trigonal NaK3TeSeO6 (#143) / SevenNet-l3i5 (machine-learned potential) / highest zone-centre vibration of the computed cell 776.8 cm⁻¹ / energy of mixing from K3NaTe2O6 and K3NaSe2O6 in the P-3 structure 1.260 meV/atom
triclinic RbCsSb4S8 (#1) / DFT-LDA (remark: doubtful: it includes the strain energy of another functional's geometry) / formation energy -0.59 eV/atom
orthorhombic niobium(V) oxide (Nb2O5) (#59) / DFT (PBEsol) / formation energy -2.70 eV/atom [lab value: Nb2O5 (phase not stated): formation enthalpy -463.2 kcal/mol (298 K)]
TiNb2AlC2 (P3m1), neutral Nb vacancy (site 1 of 4), 48-atom cell / DFT (PBEsol) / density of states within about 0.4 eV of the Fermi level 0.355 states/eV per atom
PdNiAs (P31m), neutral Pd vacancy, 27-atom cell / DFT (PBE) / mean outward shift of the defect site's first shell of neighbours -0.015 Å / largest shift of a host atom 0.186 Å
ReVSe4, two-dimensional crystal / MS2 / ionization potential 5.31 eV
hexagonal PdTiGe (#189), (10-10) surface, 13.2 Å thick / optB88-vdW / work function 4.45 eV
hcp Co (P63/mmc) / RPBE (remark: doubtful) / mean Fermi velocity 3.734 10⁵ m/s
rutile-type zirconium dioxide (#136), V_Zr⁰ defect, 24 atoms per supercell / DFT (PBEsol) / mean outward shift of the defect site's first shell of neighbours 0.444 Å / largest shift of a host atom 1.046 Å
rhombohedral SiGe7 (#160), V_Ge⁰ defect (site 2 of 3), 32-atom supercell at +1.6% (111) epitaxial strain / optB88-vdW / calculated gap between filled and empty levels 0.000 eV
hR3-calcium disilicide, at a (0001) biaxial strain of -1.2% / WC / density of states within about 0.4 eV of the Fermi level 0.222 states/eV per atom
trigonal tin monophosphide (SnP) (#164), (11-20) surface, 8.3 Å thick / BLYP / electron affinity 4.12 eV
rhombohedral GaInTe2 (#166), (11-20) surface, 4.2 Å thick / PW91 / surface energy 0.13 J/m2
monoclinic GaAl2In2Y3N8 (#8) / PET-OMAD-S (machine-learned potential) (remark: doubtful: the cell and its end members may not have kept one structure) / energy of mixing from Y3In2Al3N8 and Y3In2Ga3N8 in the Cm structure 3.416 meV/atom
BaSrAg4As4 (I41/amd) / DFT (PBE) / formation energy -0.48 eV/atom
rhombohedral ZnCdS2 (#160), (11-20) surface, 7.9 Å thick / HSE06 hybrid DFT / ionization potential 6.70 eV
LiZnN (F-43m), (110) surface, 7.0 Å film / DFT (PBE) / mean distance to the nearest neighbour 1.997 Å / distance between the film's outermost nuclei 7.426 Å / shortest distance between two atoms 1.961 Å
PbGe9 (Cm) / DFT (PBEsol) / volume 24.5 Å³/atom
indium antimonide (InSb), (110)-cut slab, approximately 9 Å thick / HSE06@PBE / electron affinity 3.67 eV
orthorhombic trititanium pentoxide (Ti3O5) (#63) / PET-OMat-S (machine-learned potential) / volume 11.8 Å³/atom [lab value: volume 10.77 Å³/atom (diffraction)]
monoclinic TiHf2S3Se3 (#8) / r²SCAN+D3(BJ) / volume 22.7 Å³/atom
monoclinic Ti2Zr3N5 (#12) / DFT (PBE) / density of states within about 0.2 eV of the Fermi level 0.411 states/eV per atom
CoNiAs2 (Pnnm), (001) surface, 7.2 Å film / DFT (PBE) / surface energy 1.01 J/m2
B2 RhMn / PW91 / density of states within about 0.2 eV of the Fermi level 0.756 states/eV per atom / mean Fermi velocity 4.089 10⁵ m/s / spin polarisation near the Fermi level 79.47 % / largest spin moment on one atom 3.442 μB [lab value: RhMn (tetragonal CuAu (L1_0) type, P4/mmm): ordered moment 2.3 μB (for Mn, 77 K, neutron diffraction)]